HSE run on CaPtO3 (Cmcm) finished: calculated band gap = 3.02 eV
GGA-PBEsol run on HfNbCrN3 (No. 12) (remark: not the ground state) finished: cell volume per atom = 10.3 A^3/atom
HSE run on Na3NbS2Se2 (No. 35) finished: calculated band gap = 3.50 eV
PET-OMAD-S (machine-learned potential) run on LiCo2SbSe4 (No. 121), -1% isotropic strain within the (001) plane finished: cell volume per atom = 21.7 A^3/atom
PET-OMat-S (machine-learned potential) run on GeSiO4 (C2221), +0.5% biaxial strain in the (010) plane finished: cell volume per atom = 15.5 A^3/atom
optB88-vdW run on CaRh3Ga2 (No. 191) finished: calculated band gap = 0.00 eV
PET-OMAD-S (machine-learned potential) run on Cs3NaTe4 (No. 71), uniaxial strain ∥ [001]: -0.8% finished: E_strained − E_unstrained = 0.216 meV per atom, longitudinal stress in uniaxial tension (+) or compression (−) = -0.189 GPa
GGA-PBEsol run on LiAuH2S2 (Pm), at 12 GPa finished: cell volume per atom = 11.8 A^3/atom
MACE-MPA-0 (machine-learned potential) run on In3Al2BAs6 (No. 156) finished: bulk modulus B0 = 63 GPa
r²SCAN run on LaY5Bi6 (No. 12), uniaxial strain ∥ [100]: -1.6% finished: unit-cell parameter a = 7.687 Å, b lattice parameter = 13.58 Å, c = 7.860 Å, theoretical density = 7.885 g/cc, mean nearest-neighbor separation = 3.151 Å, d_min(Y–first shell) = 3.115 Å
r²SCAN run on BaGaO3 (No. 221) finished: enthalpy of formation = -2.17 eV per atom
GGA-PBEsol run on SmOH (No. 166) finished: magnetic moment per atom = 1.67 μ_B/atom
rVV10 run on C8H6I4 (No. 2), at a pressure of 4.5 GPa finished: hole conductivity effective mass (directional harmonic mean) = 0.769 m₀
r²SCAN+rVV10 run on NbMn2Te6 (C2/m), +1.6% biaxial strain in the (010) plane, other dimensions held finished: calculated band gap = 0.00 eV
GGA-PBEsol run on SrCoAlO6 (P-31c) (remark: doubtful: two programs disagree under PBEsol) finished: density of states N(E) averaged over approximately EF ± 0.4 eV = 0.624 states/eV per atom, degree of spin polarisation around EF = -75.44 %, largest atomic spin magnetic moment = 1.391 Bohr magnetons
GGA-PBEsol run on Co4Rh5Zn (No. 123), [100] axis strained by +2%, remaining dimensions unchanged finished: mean nearest-neighbor separation = 2.555 Å, d_min(Co–first shell) = 2.529 Å, maximum first-shell bond length around cobalt = 2.686 Å
DFT-LDA run on CO2 (P42/mnm), at 6 GPa finished: cell volume per atom = 9.8 A^3/atom; vs lab value: CO2 (Pa-3) at ambient pressure: volume = 14.82 Å³/atom (150 K, diffraction)
PET-OMat-S (machine-learned potential) run on NiSi2 (No. 12) finished: enthalpy of formation = -0.24 eV per atom; vs lab value: NiSi2 (Fm-3m): formation enthalpy = -86.5 kJ/mol (298 K)
LAK run on Rb2LiAlH6 (Fm-3m) finished: enthalpy of formation = -0.36 eV per atom
HSE run on Cd3HfSe2Br6 (No. 14) finished: calculated minimum direct band gap = 3.324 eV
HSE run on Cs2Hg2Se3 (No. 12) finished: enthalpy of formation = -0.75 eV per atom
r²SCAN run on FeRu3 (No. 139) (remark: not the ground state) finished: enthalpy of formation = 0.18 eV per atom
GFN1-xTB (tight binding) run on ZrS3 (No. 11), [001] axis strained by -2.25%, remaining dimensions unchanged (remark: doubtful: it relaxed to a cell whose proportions differ from the given one's by over 8%) finished: hole conductivity effective mass (directional harmonic mean) = 1.376 m₀, E_strained − E_unstrained = 2.340 meV per atom, longitudinal stress in uniaxial tension (+) or compression (−) = -1.825 GPa; vs lab value: unstrained ZrS3 (P21/m): hole mass = 0.49 m_e (along a, nano-ARPES)
GGA-PBEsol run on AlVNb2O8 (No. 8), FM ordering finished: enthalpy of formation = -2.77 eV per atom
DFT-LDA run on Pd5PbSb (P4/mmm) finished: enthalpy of formation = -0.34 eV per atom
OFR2 run on PbCdSTe (R3m) (remark: doubtful: the gap is so narrow that the bands may be inverted) finished: electron effective mass = 0.18 m₀
vdW-DF2 run on AlSeF (No. 2) finished: calculated band gap = 2.59 eV
GGA-PBEsol run on SrAu2BiF8 (No. 2) finished: enthalpy of formation = -1.94 eV per atom
r²SCAN run on GdGa2Sb (No. 123) finished: density of states N(E) averaged over approximately EF ± 0.2 eV = 0.337 states/eV per atom, degree of spin polarisation around EF = -12.59 %, largest atomic spin magnetic moment = 6.794 Bohr magnetons
HSE run on ZrWCSi (No. 160) (remark: doubtful: it includes the strain energy of another functional's geometry) finished: enthalpy of formation = -0.33 eV per atom
PET-MAD-S 1.6 (machine-learned potential) run on In2TiF6 (No. 164), uniaxial strain ∥ [1-100]: +1.6% finished: cell volume per atom = 16.0 A^3/atom
MS1 run on InB3As4 (No. 8) finished: cell volume per atom = 23.3 A^3/atom